CoNiTe2 (space group P-3m1), +2% uniaxial strain along [0001] by WC -> density of states within about 0.2 eV of the Fermi energy 0.807 states/eV per atom, mean magnitude of the group velocity on the Fermi surface 3.265 10⁵ m/s
BaCaTi2O6 (space group I-42m, no. 121), on the lattice of SrCaTi2O6 by hybrid DFT (HSE06) -> calculated electronic band gap 3.70 eV
Mo6NiS8 (space group R-3, no. 148), at 4 GPa by DFT (PBEsol) -> cell volume per atom 16.3 A^3/atom
Mo (space group Fm-3m) by CHGNet 0.3.0 (machine-learned potential) (remark: doubtful: the cell is unstable against strain in DFT) -> elastic stiffness coefficient c11 164.7 GPa, elastic stiffness coefficient c12 234.8 GPa, elastic stiffness coefficient c44 9.35 GPa
SrAl2TiO6 (space group R32), at 5 GPa by rSCAN -> direction-averaged hole mass m_h (harmonic mean) 1.306 m_0
AlB5N6 (space group Amm2, no. 38), at 1.5 GPa by DFT (LDA) -> conduction-band effective mass 0.54 m_0
GeSi2O6 (space group C2, no. 5), +1% biaxial strain in the (100) plane by DFT (PBE) (remark: doubtful) -> nearest-neighbor distance averaged over all atoms 1.657 angstrom, longest O–neighbour distance in the first coordination sphere 1.770 angstrom
LiCdF3 (space group Pm-3m, no. 221) by DFT (LDA) -> conduction-band effective mass 0.50 m_0
ZrTiN2 (space group R-3m, no. 166), +3% biaxial strain in the (0001) plane by PET-OMAD-S (machine-learned potential) -> cell volume per atom 10.9 A^3/atom
LiH2AlCO5 (space group Imma) by MACE-MPA-0 (machine-learned potential) -> cell volume per atom 9.5 A^3/atom
Nd3CoGaSe7 (space group P6_3, no. 173) by DFT (PBE) -> ΔH_f -1.58 eV/atom
TiZrPTe2, sheet, +4.8% uniaxial strain in its plane, at right angles to a shortest lattice vector by rSCAN -> work function 5.21 eV
Pd3Pt3GeSi2 (space group P-6, no. 174) by MACE-MPA-0 (machine-learned potential) -> modulus of rigidity (Hill average) 45.36 GPa, Young's modulus E in the Hill approximation 125.8 GPa, elastic stiffness coefficient c11 250.7 GPa, elastic stiffness coefficient c12 170.1 GPa, elastic stiffness coefficient c13 156.0 GPa, elastic stiffness coefficient c33 206.7 GPa
Hf4TiC2N3 (space group R3m) by PET-MAD-S 1.6 (machine-learned potential) -> incompressibility 224 GPa
IrPtSi2 (space group P2_1/m, no. 11), -0.75% biaxial strain in the (001) plane by PET-OMAD-S (machine-learned potential) -> cell volume per atom 14.4 A^3/atom
ZrMoO5 (space group Pm), +1% biaxial strain in the (010) plane by DFT (PBE) -> longest Mo–neighbour distance in the first coordination sphere 2.266 angstrom, ε_zz (z normal to the (010) plane) -0.208 %
Ca2ZrPbO6 (space group Fm-3m, no. 225) by optB88-vdW -> conduction-band effective mass 0.38 m_0
HfZrO4 (space group P-4m2), -3% biaxial strain in the (001) plane by DFT (PBE) -> calculated E_g^dir 4.655 eV
Ga2AlAs3 (space group P3m1, no. 156), -2.4% biaxial strain in the (10-10) plane by DFT (PBE) -> total energy per atom referenced to zero strain 12.19 meV/atom, average in-plane stress (tensile positive) -3.482 GPa
BAlNSb (space group P3m1, no. 156), at 4 GPa by DFT (PBE) -> cell volume per atom 14.5 A^3/atom
Sr2HfTiO6 (space group P4mm, no. 99), +4.5% biaxial strain in the (001) plane by DFT (PBEsol) -> ε_zz (z normal to the (001) plane) -2.525 %
Mg3ZnO4 (space group Pm-3m, no. 221) by DFT (PBEsol) -> cell volume per atom 9.4 A^3/atom
zinc-blende copper monobromide by PET-OMAD-S (machine-learned potential) (remark: without LO-TO splitting) -> maximum zone-center phonon frequency (no LO-TO splitting) 142 cm-1 [expt.: highest zone-centre phonon 138 cm⁻¹ (single crystal, 80 K, Raman)]
Th2SbN2 (space group I4/mmm, no. 139), -2% biaxial strain in the (001) plane by DFT (r2SCAN) -> lowest optical phonon frequency at Γ (imaginary shown as negative) 68.07 cm-1